First-principles data

DFT (r2SCAN) predicts that KNaO6At2 in R3 has a ΔE_f of -1.03 eV atom⁻¹.
PET-MAD-S 1.6 (machine-learned potential) predicts that BaMg6Al2 in P4/mmm has a G_VRH of 21.89 GPa, an isotropic Young's modulus in the Voigt–Reuss–Hill (VRH) scheme of 54.78 GPa, a stiffness matrix element C11 of 74.68 GPa, a stiffness matrix element C12 of 6.79 GPa, a stiffness matrix element C13 of 31.22 GPa and a stiffness matrix element C33 of 43.91 GPa.
SCAN+rVV10 predicts that NiRh2 in Immm has a mean density of states in a window of roughly ±0.2 eV centred on E_F of 1.521 states/eV per atom and a mean Fermi speed of 2.927 10⁵ m/s.
DFT (PBEsol) predicts that Mg2SnO4 in C2/m has a static dielectric constant of 8.5. Measurements on Mg2SnO4 (alloy, Fd-3m) find a static permittivity of 7.6 (microwave cavity).
MACE-MPA-0 (machine-learned potential) predicts that LaRhBiO6 in P312 has a stiffness matrix element C44 of 44.13 GPa, a ν_VRH of 0.352, a longitudinal acoustic velocity (polycrystalline average) of 4.929 km/s, a polycrystalline transverse sound velocity of 2.353 km/s and a Debye temperature (elastic) of 320.9 K.
DFT (PBEsol) gives IrCuAl6 in P4/mmm an electrical resistivity at 300 K of 13.8 μΩ-cm.
DFT (PBEsol) predicts that ZrTaTi2 in Fm-3m has a mean density of states in a window of roughly ±0.2 eV centred on E_F of 1.964 states/eV per atom, a mean Fermi speed of 3.267 10⁵ m/s, a direction-averaged Drude plasma frequency of 6.447 eV and a ⟨ρλ⟩ (orientational average) of 4.934 10⁻¹⁶ Ω m².
DFT (r2SCAN) gives SrNb2O6 in P-31m a ΔE_f of -3.15 eV atom⁻¹.
rMS-RPBEl gives FeMn3B2 in Fmm2 a mean atomic volume of 8.5 Å3/atom.
rVV10 gives CaCsSCl in R3m an effective mass of electrons of 0.38 m0.
PET-OMat-S (machine-learned potential) gives B6P2AsSb3 in P3m1 a minimum optical phonon frequency ω_min at the Γ point (imaginary modes negative) of 65.30 cm-1, a mean phonon thermal conductivity κ_ph at a temperature of 300 K of 103.4 W/m·K, a phonon thermal conductivity perpendicular to the c-axis at room temperature of 136.7 W/m·K, a κ_ph ∥ c at room temperature of 36.70 W/m·K and a κ_l,avg (300 K, no isotope scattering) of 120.0 W/m·K.
DFT (PBEsol) gives KNaPH in P3m1 a minimum optical phonon frequency ω_min at the Γ point (imaginary modes negative) of 79.81 cm-1, a mean clamped-ion dielectric constant of 5.008 and a long-wavelength refractive index n_∞ averaged over polarisation directions of 2.238.
DFT (r2SCAN) gives BeO in I4/m (biaxially strained by +4.5% in the (001) plane) a strain perpendicular to the (001) plane of -1.927 %.
DFT (PBEsol) predicts that Tl2PbCl6 in P-3m1 has an effective mass of electrons of 0.56 m0.
OFR2 gives V2S3Se in Pm (remark: doubtful: it includes the strain energy of another functional's geometry) a ΔE_f of -0.96 eV atom⁻¹.
TM gives ZrNi2Si2 in I4/mmm (biaxially strained by +2.4% in the (001) plane) a mean atomic volume of 13.7 Å3/atom. In the lab, unstrained ZrNi2Si2 (I4/mmm) shows a volume of 13.61 Å³/atom (diffraction).
optB88-vdW+U gives VInAsF6 in P3 (in the VInSbF6 lattice) a maximum local spin moment of 2.748 μB.
AM05 predicts that SnPbGe2 in Pmc2_1 has a ΔE_f of 0.18 eV atom⁻¹.
r2SCAN+rVV10 predicts that Au2ZnSiTe4 in I-4 has a ΔE_f of -0.12 eV atom⁻¹.
PET-OMAD-S (machine-learned potential) predicts that MgSnO3 in R3c has a mean atomic volume of 11.2 Å3/atom.
DFT (r2SCAN) gives AgCuIn2Se4 in I-42m (remark: without LO-TO splitting) a top zone-centre optical mode of 210 cm-1.
DFT (r2SCAN) gives CaHgCl2 in R-3m (shear strain of +2.25% between the [0001] and [11-20] directions) a theoretical smallest direct gap of 3.680 eV.
DFT (r2SCAN) gives Sc2GaP in Cmcm a d_max from Ga to its first coordination shell of 3.129 angstrom.
DFT (PBEsol) predicts that HfTi2C3 in P3m1 has a minimum optical phonon frequency ω_min at the Γ point (imaginary modes negative) of 72.88 cm-1.